Computed values

According to GW (G0W0 from HSE06), Cu<sub>2</sub>HgGeTe<sub>2</sub>Se<sub>2</sub> [C2, #5] has a calculated smallest direct band-gap energy E<sub>g</sub>,dir of 0.54 eV.
At the GW (G0W0 from HSE06) level, CuAu-type CuInSe<sub>2</sub> shows a calculated smallest direct band-gap energy E<sub>g</sub>,dir of 0.94 eV. Experimentally, CuInSe2 (I-42d) has a band gap of 1.04 eV (298 K).
According to GW (G0W0 from r2SCAN), CoSb<sub>3</sub> [Im-3, #204] has a calculated smallest direct band-gap energy E<sub>g</sub>,dir of 0.63 eV, a Z factor at the valence band edge of 0.77, a CBM quasiparticle weight Z of 0.69, a calculated SOC-corrected band gap of 0.59 eV and a calculated smallest direct gap including spin–orbit coupling (SOC) of 0.59 eV. In the lab, CoSb3 (Im-3) shows a band gap of 0.03 eV (skutterudite, ultraviolet photoemission spectroscopy) and a band gap of 0.04 eV (skutterudite, p-type, low-temperature quantum oscillations, Shubnikov-de Haas).
According to G0W0 from PBE, wurtzite-stannite Cu2CdGeS4 [Pmn21] (on the r2SCAN structure) has a calculated smallest direct band-gap energy E<sub>g</sub>,dir of 1.54 eV. Experimentally, Cu2CdGeS4 (Pmn21) has a band gap of 2.04 eV (powder, external quantum efficiency edge).